Simulation summary

compound, space group, case, theory, calculated band gap [eV], observed
Al2InBN4, Pm, -, HSE, 3.40, -
WNbTe4, -, "sheet, +4% biaxial strain in its plane", DFT-LDA, 0.00, -
Ta2YLuO8, C2, on the lattice of ScYTa2O8, r²SCAN, 4.63, -
AlBN2, Pmmn, at 6 GPa, HSEsol, 4.40, -
AlGaBN3, P3m1, at 7.5 GPa, HSE, 4.11, -
NiPtZr2, Amm2, -0.75% biaxial strain in the (001) plane, GGA-PBE, 0.00, -
cubic K2TeBr6, -, -, PBE0@PBE, 3.20, K2TeBr6 (P21/c): optical gap 2.17 eV (optical)
Sn2Mo, P6_222, +0.8% biaxial strain in the (0001) plane, GGA-PBE, 0.17, -
ordered Mg0.25Cd0.75, Pm-3m, -, GGA-PBEsol, 0.00, "Mg0.25Cd0.75 (DO_19, P63/mmc): band gap 0 eV (a metal, no gap)"
Na3GaF6, Fm-3m, -, SCAN, 6.35, -
Pb2SiGeN4, P3m1, +2% biaxial strain in the (0001) plane, HSE06@PBE, 1.29, -
ordered In0.75Al0.25P0.25As0.75, R3m, +0.75% biaxial strain in the (0001) plane, PBE+D3(BJ), 0.41, -
PtH4, I4_1md, -2% biaxial strain in the (001) plane, GLLB-SC, 3.11, -
ordered In0.5Ga0.5P0.5As0.5, R3m, +2.4% biaxial strain in the (0001) plane, HSE, 0.76, -
ordered AlTe0.25Se0.5S0.25, P3m1, +1.5% shear strain between [1-100] and [0001], HSEsol, 1.22, -
Zn2PdAu, Fm-3m, -, PBEsol+SOC, 0.00, -